First-principles data

Crystal; Symmetry; Case; experiment; Method; Result
Ba2ZrPbO6; Fm-3m; -; -; PBEsol0; computed direct band gap 4.595 eV
beta-PbO2; P4_2/mnm; (100) biaxial strain, ε = +2.4%; -; HSE12s; "computed direct band gap 0.743 eV; energy relative to the unstrained structure 9.339 meV per atom; mean biaxial stress (tension positive) 4.587 GPa"
SrZn2N2; P-3m1; -; band gap = 1.6 eV (powder); PBEsol; computed direct band gap 0.620 eV
Ca3MgF8; Immm; -; -; HSE06; computed direct band gap 8.925 eV
Y2Ba2O5; C2/m; -4.5% uniaxial deformation along [100], cell otherwise fixed; -; HSE06; computed direct band gap 4.369 eV
ThCs2Br5I; I4mm; +1.6% axial strain in the [100] direction; -; r2SCAN; computed direct band gap 4.005 eV
B3 ZnO; -; under +1.12% shear between [001] and [110]; unstrained ZnO (zinc blende, F-43m): band gap = 3.27 eV; HSE06; computed direct band gap 2.208 eV
AlPSe3; C2/m; -; -; rVV10; computed direct band gap 0.529 eV
BaFCl; P-6m2; -; -; SCAN; computed direct band gap 5.484 eV
LaN; I-43m; -; -; SOGGA; computed direct band gap 1.007 eV
TiZnBaSe4; P4/nbm; -; -; HSE06; computed direct band gap 3.036 eV
N2H8AtCl; F-43m; at 6 GPa; -; DD-RSH-CAM; computed direct band gap 6.628 eV
SrBa2As2; P-3m1; (0001) biaxial strain, ε = +1.5%; -; AM05; computed direct band gap 0.558 eV
TiHfSi2O8; C222; -2.25% uniaxial deformation along [010], cell otherwise fixed; -; DD-PBE0; computed direct band gap 4.801 eV
Sr2LaAgF8; I4/mmm; -; -; AM05; computed direct band gap 3.514 eV
CsMgCl3; Pm-3m; on the lattice of CsCdCl3; unstrained CsMgCl3 (P63/mmc): band gap = 8.5 eV; BEEF-vdW; computed direct band gap 3.683 eV
AgY2NaSe4; P2/m; at p = 1 GPa; -; r2SCAN; computed direct band gap 2.339 eV
H2HgNCl; Pmma; +0.5% uniaxial strain along [010]; -; r²SCAN+D3(BJ); computed direct band gap 3.091 eV
La2O3; R-3; -; La2O3 (C-form, Ia-3): optical gap = 5.6 eV (film, onset of strong absorption, UV absorption edge); BEEF-vdW; computed direct band gap 3.922 eV
LiScAuAl; F-43m; -; -; HSE06; "computed direct band gap 1.493 eV; harmonic mean of the directional hole effective masses 0.347 m0; Hill-averaged shear modulus GH 66.02 GPa; VRH Young's modulus 161.8 GPa; C11 151.4 GPa; C12 71.76 GPa"
Ga6PAs5; P-4m2; -; -; r²SCAN0; computed direct band gap 2.462 eV
rutile GeO2; P42/mnm; -; band gap = 4.68 eV (rutile); GW (G₀W₀@r²SCAN); computed direct band gap 4.206 eV
ScRbTe2; P6_3/mmc; in the unit cell of RbYTe2; -; r2SCAN; computed direct band gap 1.765 eV
Zn2CdTe3; P31m; -; -; r2SCAN; computed direct band gap 1.437 eV
Hg2Cd3SeTe4; I-4m2; -; -; HSE06; computed direct band gap 0.734 eV
Ga2SrO4; Fd-3m; in the unit cell of SrSc2O4; -; mTASK; computed direct band gap 3.628 eV
TiSiC2; R3m; -1% biaxial strain in the (0001) plane; -; HISS; "computed direct band gap 2.251 eV; energy relative to the unstrained structure 3.395 meV per atom; mean biaxial stress (tension positive) -4.827 GPa"
Sc3AlN4; Pm-3m; -; -; HSE06; computed direct band gap 1.432 eV
AgInTe2; I-42d; -; smallest direct gap = 1.12 eV (300 K, absorption); evGW0@r²SCAN; computed direct band gap 0.910 eV
lithium niobite (NbLiO2); -; (10-10) biaxial strain, ε = +1%; -; HSE06; "computed direct band gap 2.338 eV; energy relative to the unstrained structure 2.126 meV per atom; mean biaxial stress (tension positive) 3.573 GPa"
HfAgScS4; Imma; in the unit cell of ScAgTiS4; -; HSEsol; computed direct band gap 1.109 eV
Ga2MgSiN4; I-42m; at p = 9 GPa; -; HSE06; computed direct band gap 4.742 eV